When Tl2InTaS5 (Pnma, #62) is calculated with r²SCAN, the volume is 25.7 Å³ per atom.
We ran r2SCAN+rVV10 on orpiment (As2S3) (P21/c, #14) and found that its volume is 23.6 Å³ per atom. Experimentally, it has a volume of 23.38 Å³/atom (diffraction).
We ran r²SCAN on Zn5O4 (P1) and found that its volume is 12.3 Å³ per atom.
When LiSc2Cr3O6(CO3)2 (R-3, #148) is calculated with r²SCAN, the volume is 10.5 Å³ per atom.